Simulation summary

C40 TaSi2, uniaxial strain ∥ [11-20]: +2% by LDA (VWN) -> average DOS within approximately ±0.2 eV of the Fermi level 0.349 states/eV per atom
ZrNb2Pt in Ama2, at 6 GPa by SCAN -> average DOS within approximately ±0.2 eV of the Fermi level 0.568 states/eV per atom
rhombohedral Pt2Se3 in #166 by vdW-DF-cx -> average DOS within approximately ±0.2 eV of the Fermi level 0.534 states/eV per atom
NbW4Mo5 in P4/mmm by rSCAN (remark: doubtful) -> average DOS within approximately ±0.2 eV of the Fermi level 0.581 states/eV per atom
monoclinic Ag5Cu3 in #10, under biaxial strain of +1.6% in the (001) plane by rMGGAC (remark: doubtful: the run may have ended in a false, metastable or unconverged electronic or spin state) -> average DOS within approximately ±0.2 eV of the Fermi level 0.317 states/eV per atom
hexagonal Al3O in #182, with the lattice vectors of Sc3O by r²SCAN -> average DOS within approximately ±0.2 eV of the Fermi level 0.337 states/eV per atom
HfTiMoPd in P4mm by optB88-vdW -> average DOS within approximately ±0.2 eV of the Fermi level 0.664 states/eV per atom, mean carrier speed at the Fermi energy 3.608 10⁵ m/s
cubic WCoSi in #216 by LDA -> average DOS within approximately ±0.2 eV of the Fermi level 1.357 states/eV per atom, mean carrier speed at the Fermi energy 2.299 10⁵ m/s
cubic PuBi in #225 by MS1 -> average DOS within approximately ±0.2 eV of the Fermi level 3.378 states/eV per atom, mean carrier speed at the Fermi energy 0.846 10⁵ m/s, DOS spin polarization near EF 94.39 %, max. atomic spin moment ms 5.105 Bohr magnetons; vs experiment: ordered moment = 0.5 μB (for Pu)
cubic ZrRuMnAl in #216, uniaxial strain ∥ [001]: -1.6% by GGA-PBEsol -> average DOS within approximately ±0.2 eV of the Fermi level 1.081 states/eV per atom, mean carrier speed at the Fermi energy 1.686 10⁵ m/s, DOS spin polarization near EF -89.99 %, max. atomic spin moment ms 1.945 Bohr magnetons, magneto-crystalline anisotropy energy per atom (positive values indicate an easy axis) -0.040 meV atom⁻¹, MCA energy density (+ easy axis, − easy plane) -0.432 MJ/m³
hexagonal Zr2BiN in #194, with the lattice vectors of Zr2InN by AM05 -> average DOS within approximately ±0.2 eV of the Fermi level 0.518 states/eV per atom
hexagonal Hf3Pt2NiAl3 in #189 by HSE06 -> average DOS within approximately ±0.2 eV of the Fermi level 0.190 states/eV per atom
tetragonal IrCoAl2 in #123, under biaxial strain of +2% in the (001) plane by r²SCAN -> average DOS within approximately ±0.2 eV of the Fermi level 0.207 states/eV per atom, mean carrier speed at the Fermi energy 6.538 10⁵ m/s, DOS spin polarization near EF 29.87 %, max. atomic spin moment ms 0.666 Bohr magnetons, average in-plane stress (σxx + σyy)/2 (tensile > 0) 7.799 GPa
hexagonal Mg4CuPdGe2 in #187, uniaxial strain ∥ [1-100]: -1% by WC -> average DOS within approximately ±0.2 eV of the Fermi level 0.344 states/eV per atom
SnSe in P63/mmc by HSE12s -> average DOS within approximately ±0.2 eV of the Fermi level 0.130 states/eV per atom
V5MnOs4 in P4/mmm, on the lattice of V5MnFe4 by HISS -> average DOS within approximately ±0.2 eV of the Fermi level 0.855 states/eV per atom
Sc2CuO4 in I4/mmm by PBEsol+SOC -> average DOS within approximately ±0.2 eV of the Fermi level 0.088 states/eV per atom
L12 TiCo3 in Pm-3m by PBEsol+SOC -> average DOS within approximately ±0.2 eV of the Fermi level 1.344 states/eV per atom, max. atomic spin moment ms 0.958 Bohr magnetons, maximum magnitude of the site-projected orbital moment 0.050 Bohr magnetons
trigonal TiPt2S2Se4 in #156, with the lattice vectors of ZrPt2S2Se4 by r2SCAN+D3(BJ) -> average DOS within approximately ±0.2 eV of the Fermi level 0.238 states/eV per atom
tetragonal Ba2Mg4InSn3 in #115 by MGGAC -> average DOS within approximately ±0.2 eV of the Fermi level 0.316 states/eV per atom
rhombohedral Mg4Pt2PdCu in #166 by HISS -> average DOS within approximately ±0.2 eV of the Fermi level 0.260 states/eV per atom
monoclinic Co3PdNi4 in #12, under 10 GPa pressure by GGA-PBEsol -> average DOS within approximately ±0.2 eV of the Fermi level 1.082 states/eV per atom, DOS spin polarization near EF -70.76 %, max. atomic spin moment ms 1.684 Bohr magnetons
cubic Mg3CuN in #221 by HSE06 -> average DOS within approximately ±0.2 eV of the Fermi level 0.251 states/eV per atom, Voigt–Reuss–Hill shear modulus 51.04 GPa, Hill Young's modulus EH 126.1 GPa, C11 143.2 GPa, C12 47.30 GPa, C44 53.20 GPa
rhombohedral AlSb in #166, under 4 GPa pressure by r²SCAN -> average DOS within approximately ±0.2 eV of the Fermi level 0.477 states/eV per atom, mean carrier speed at the Fermi energy 14.92 10⁵ m/s